DFT results

crystal  space group  case  functional  remark  result  experiment
ordered Sn$_{0.5}$Ge$_{0.5}$O$_2$  -  two-dimensional crystal, uniaxial Δa/a$_0$ = +1.6%, with a the shortest lattice vector  GGA-PBE  -  electron affinity 5.74 eV  -
monoclinic ordered In$_{0.5}$Al$_{0.5}$Sb  Cm, #8  +1.5% (010) biaxial strain  optB88-vdW  doubtful: the gap is so narrow that the bands may be inverted  hole effective mass (harmonic mean over directions) 0.061 m_0  -
orthorhombic strontium titanate  Imma, #74  [100] axis strained uniaxially by -1.5%  GGA-PBEsol  -  V/N 11.7 A^3/atom  unstrained SrTiO3 (Pm-3m): volume = 11.85 Å³/atom (diffraction)
rhombohedral zinc hafnium oxide (ZnHfO$_3$)  R3c, #161  -  SevenNet-l3i5 (machine-learned potential)  -  elastic stiffness c44 70.02 GPa; Poisson's ratio (Voigt–Reuss–Hill average) 0.287; polycrystalline P-wave velocity 5.457 km/s; polycrystalline shear wave velocity 2.981 km/s; Debye characteristic temperature from elastic data 433.6 K  -
MgCuNF  P3m1  -  GGA-PBEsol  -  V/N 13.3 A^3/atom  -
B27 iron monoboride  -  -  GGA-PBEsol  -  D$_{calc}$ 6.947 g cm⁻³; mean NN distance 1.987 angstrom; lattice parameter along the a axis 4.602 angstrom; cell length b 2.522 angstrom; length of lattice vector c 5.492 angstrom; average distance from the B site to its 8 nearest neighbors 2.057 angstrom  density = 6.706 g/cm³ (X-ray), a = 5.501, b = 2.948, c = 4.06 Å (powder X-ray diffraction, on the paper's own axes)
tetragonal zirconium tin telluride (ZrSnTe)  P4/nmm, #129  -  r²SCAN  doubtful  DOS near E$_F$ (about ±0.2 eV) 0.205 states/eV per atom  -
HfNi12Ga3  P4/mmm  +2% biaxial strain in the (001) plane  LDA  -  lattice parameter along the a axis 3.624 angstrom; length of lattice vector c 13.54 angstrom; D$_{calc}$ 10.20 g cm⁻³; mean NN distance 2.461 angstrom; shortest Ni nearest-neighbour distance 2.442 angstrom; maximum first-shell bond length around nickel 2.569 angstrom  -
CaCo2O4  Cmcm  -  LDA  doubtful: it includes the strain energy of another functional's geometry  E$_f$ -1.88 eV/atom  -
Be3ZnSSe3  R3m  -  revTPSS  doubtful: it includes the strain energy of another functional's geometry  E$_f$ -0.80 eV/atom  -
tetragonal zirconium silicon telluride  P4/nmm, #129  [110] axis strained uniaxially by -3%  PET-OMAD-S+D3(BJ) (machine-learned potential)  -  energy difference ΔE with respect to the unstrained lattice 9.615 meV atom⁻¹; uniaxial stress (tension positive) -4.584 GPa  -
orthorhombic CSiSnTa  Pmm2, #25  under an applied pressure of 5 GPa  GGA-PBE  -  DOS near E$_F$ (about ±0.2 eV) 0.541 states/eV per atom; mean Fermi velocity ⟨v$_F$⟩ 3.843 10⁵ m/s  -
monoclinic ordered Mg$_{0.75}$Zn$_{0.25}$Se  C2/m, #12  -  GGA-PBEsol  doubtful  hole effective mass (harmonic mean over directions) 0.552 m_0  -
orthorhombic CrFePtAu intermetallic  Pmm2, #25  -  GGA-PBEsol  -  DOS near E$_F$ (about ±0.4 eV) 0.851 states/eV per atom; highest spin magnetic moment among all atomic sites 2.876 μB  -
tetragonal ordered Ba$_{0.5}$Sr$_{0.5}$TiO$_3$  P4/mmm, #123  -  GGA-PBEsol  -  V/N 12.2 A^3/atom  -
hexagonal NbSSe  P$\bar{6}$m2, #187  -  r2SCAN+rVV10  doubtful: it includes the strain energy of another functional's geometry  E$_f$ -1.11 eV/atom  -
orthorhombic rubidium tetrafluoroaluminate  Pmmn, #59  -  GGA-PBE  -  relative total energy (P4/mbm phase taken as zero) 0.00 meV atom⁻¹  -
orthorhombic scandium indium aluminum nitride (Sc$_3$InAl$_2$N$_6$)  Amm2, #38  -  r²SCAN  -  D$_{calc}$ 4.305 g cm⁻³; mean NN distance 2.010 angstrom; lattice parameter along the a axis 4.481 angstrom; cell length b 3.518 angstrom; length of lattice vector c 18.97 angstrom; average distance from the In site to its 5 nearest neighbors 2.219 angstrom  -
orthorhombic HNaSe  Pbcm, #57  -  GGA-PBEsol  -  D$_{calc}$ 3.040 g cm⁻³; mean NN distance 1.962 angstrom; lattice parameter along the a axis 3.836 angstrom; cell length b 7.496 angstrom; length of lattice vector c 7.824 angstrom; avg. 1NN shell distance (Se site) 1.500 angstrom  -
low quartz (silica)  -  -  LAK  -  computed direct band gap 6.840 eV  SiO2 (P42/mnm): optical gap = 8.75 eV (single crystal, 290 K, optical absorption threshold)
trigonal titanium molybdenum carbide (TiMoC)  P3m1, #156  -  TPSS  -  DOS near E$_F$ (about ±0.2 eV) 0.575 states/eV per atom; mean Fermi velocity ⟨v$_F$⟩ 2.072 10⁵ m/s  -
tetragonal barium lead tin selenide (Ba$_2$PbSnSe$_6$)  P4/mmm, #123  -  RPBE  doubtful  DOS near E$_F$ (about ±0.2 eV) 0.584 states/eV per atom  -
CdSnO2  P4mm  at 3 GPa  r2SCAN+D3(BJ)  -  volumetric strain -6.798 %  -
rhombohedral O$_8$SiWZr$_2$  R3m, #160  -  PET-OMat-S (machine-learned potential)  without LO-TO splitting  ω$_{max}$(Γ) 1082 1/cm  -